DFT results

When a Te substitutional on Cl in H4CoO2Cl2 (space group C2/m, #12) (25% Te) is calculated with HSE06, the calculated occupied-unoccupied gap is 0.000 eV, the total spin magnetic moment of the cell is 5 Bohr magnetons and the largest local magnetic moment (spin contribution) is 2.627 Bohr magnetons.

When a 2D sheet of PtTe (space group R-3m, #166) (1 layer) is calculated with LDA, the density of states within about 0.2 eV of the Fermi energy is 0.612 states/eV per atom.

We ran PET-OMAD-S+D3(BJ) (machine-learned potential) on a neutral Cd self-interstitial in MgCdGe2As4 (space group I-4, #82) (32-atom cell, from the pure elements) and found that its energy of formation is 1.25 eV.

When a neutral Si monovacancy (site 5 of 9) in Ge5Si9 (space group Cm, #8) (42-atom cell) is calculated with PBE, the avg. 1NN radial relaxation around the defect (+ outward, − inward) is -0.316 angstrom and the maximum host-atom displacement is 0.359 angstrom.

When a Pd substitutional on Rh in RhPt2 (space group P-3m1, #164) (under +1.5% of biaxial strain in the (0001) plane ({111} on the underlying cubic axes), 11.1% Pd) is calculated with PBE, the cell parameter a is 2.819 angstrom, the c-axis lattice parameter is 6.701 angstrom, the average nearest-neighbor distance at the 12-coordinate dopant site is 2.794 angstrom and the volumetric strain based on volume per atom is 0.112 %.

When a neutral O vacancy (next to 1 Hf and 2 Sn) in HfSnO4 (space group Cmmm) (under +1.6% of biaxial strain in the (100) plane ({110} on the underlying tetragonal axes), 24-atom cell, from the pure elements) is calculated with SCAN (remark: doubtful: it includes the strain energy of another functional's geometry), the energy of formation is 4.89 eV.

When Pt substituting for Li (site 2 of 3) in layered Li2MnO3 (space group C2/m) (1 in 12) is calculated with LDA, the total spin magnetic moment of the cell is 0.994 Bohr magnetons and the largest local magnetic moment (spin contribution) is 2.577 Bohr magnetons.

When a neutral Ti antisite on the Sn site in TiSnS4 (space group I-4, #82) (30-atom cell, from the pure elements) is calculated with LDA, the energy of formation is -2.29 eV.

When a (111)-oriented surface of Si (silicon) (9.5 Å film, hydrogen-capped) is calculated with HSE06, the calculated VBM–CBM gap is 1.82 eV. In the lab, bulk Si (adamantine, Fd-3m) shows a band gap of 1.12 eV (300 K).

When a neutral Au antisite on the Pt site in PtAuIn4 (space group R-3m, #166) (24-atom cell, from the pure elements) is calculated with PBE (remark: doubtful: it includes the strain energy of another functional's geometry), the energy of formation is 0.81 eV.

When the (11-20) surface of Cs6O2ICl (space group P-6m2) (8.1 Å film) is calculated with PBE, the ionization potential is 2.57 eV.

We ran PBE+D3(BJ) on a Cd substitutional on Ga in beta-gallium(II) sulfide (space group P6_3/mmc, #194) (25% Cd) and found that its cell parameter a is 3.690 angstrom and its c-axis lattice parameter is 15.22 angstrom.

We ran PBEsol on BaSrTi2O6 (space group Fm-3m) and found that its mean atomic volume is 12.3 Å3/atom.

We ran PBE on ordered Ta0.75Nb0.25 (space group Fm-3m, #225) and found that its density of states within about 0.4 eV of the Fermi energy is 1.339 states/eV per atom, its highest zone-center phonon frequency of the computed cell is 184.3 cm-1 and its mixing enthalpy (reference states: Nb and Ta, both in space group Im-3m) is -0.070 meV atom⁻¹.

When the (100) surface of alpha-cristobalite SiO2 (space group P43212) (10.1 Å film) is calculated with r2SCAN+D3(BJ), the ionization potential is 7.15 eV. In experiments on SiO2 (amorphous), the ionisation energy is 9.4 eV.

We ran rev-vdW-DF2 on NbHfTe4 (space group P-6m2, #187) and found that its density of states within about 0.4 eV of the Fermi energy is 0.642 states/eV per atom.

We ran PET-OMAD-S (machine-learned potential) on a neutral Hf-on-Ta antisite in HfTaN2 (space group P-6m2) (36-atom cell, from the pure elements) and found that its energy of formation is -1.24 eV.

We ran PBEsol+D3(BJ) on ordered Zn0.75Cd0.25S (space group P-43m, #215) and found that its calculated VBM–CBM gap is 2.00 eV. When Zn0.75Cd0.25S (alloy, P63mc) is measured, the band gap is 3.2 eV (film, optical absorption).

When CrCo2Al (space group Fm-3m) is calculated with PBEsol, the net magnetic moment μ is 0.75 Bohr magnetons per atom. Measurements on it find a saturation moment per atom of 0.388 μB.

We ran HSE06@PBE on an ordered Ga0.8Al0.2As(100) slab (space group I-4, #82) (18.0 Å film) and found that its ionization potential is 5.27 eV.

We ran r2SCAN on a Na3In2CoO6(010) slab (space group C2/m, #12) (4.7 Å film) and found that its E_surf is 1.52 J m-2.

We ran r2SCAN on a neutral Si monovacancy (next to 3 Mo, 5 Si, 1 Ta and 1 W) in TaWMoSi6 (space group Fmm2, #42) (27-atom cell) and found that its avg. 1NN radial relaxation around the defect (+ outward, − inward) is 0.009 angstrom and its maximum host-atom displacement is 0.130 angstrom.

When an InYAl2N4(11-20) slab (space group P3m1, #156) (5.1 Å film) is calculated with PBE0@PBE, the calculated smallest direct gap is 2.523 eV.

When a Bi substitutional on Se in a sheet of WSSe (25% Bi) is calculated with HSE06, the calculated widest DOS gap near the Fermi level EF is 1.290 eV, the calculated occupied-unoccupied gap is 0.000 eV, the total spin magnetic moment of the cell is 0.999 Bohr magnetons and the largest local magnetic moment (spin contribution) is 0.216 Bohr magnetons.